compound & space group & system & method & remark & result & expt. \\
\hline
Mg$_4$Se$_3$S & Pm$\bar{3}$m & +2.4% shear, axes [001] and [110] & PBEsol & - & calculated band gap 1.8 eV & - \\
Hf$_2$SSe$_3$ & - & 2D sheet, biaxially strained in plane by +1.5% & PBEsol & - & calculated smallest direct gap 0.902 eV & - \\
Th$_2$MnN$_3$ & C2/m & - & r2SCAN & - & volume 14 Å³/atom & - \\
EuRu$_4$P$_{12}$ & Im$\bar{3}$ & - & r2SCAN & doubtful & density of states within about 0.4 eV of the Fermi level 0.312 states/eV per atom; spin polarisation near the Fermi level 29.75 % & - \\
fcc Ca & Fm-3m & at 2 GPa & MEAM (force field) & - & volume 40 Å³/atom & Ca (Fm-3m) at ambient pressure: volume 43.93 Å³/atom (298 K, diffraction) \\
Ga$_2$TeSe & R3m & - & PET-OMAD-S+D3(BJ) (machine-learned potential) & - & lowest optical phonon at the zone centre (negative if imaginary) 24.93 cm⁻¹ & - \\
Sr$_2$ZrNbO$_6$ & P4/mmm & - & MACE-MPA-0 (machine-learned potential) & - & volume 14 Å³/atom & - \\
nickel & - & - & PBE & - & density 8.950 g/cm³; mean distance to the nearest neighbour 2.488 Å; lattice constant a 3.518 Å; mean distance from the Ni site to its 12 nearest neighbours 2.488 Å & density 8.9 g/cm³ (cubic, 293 K), a = 3.524 Å (fcc) \\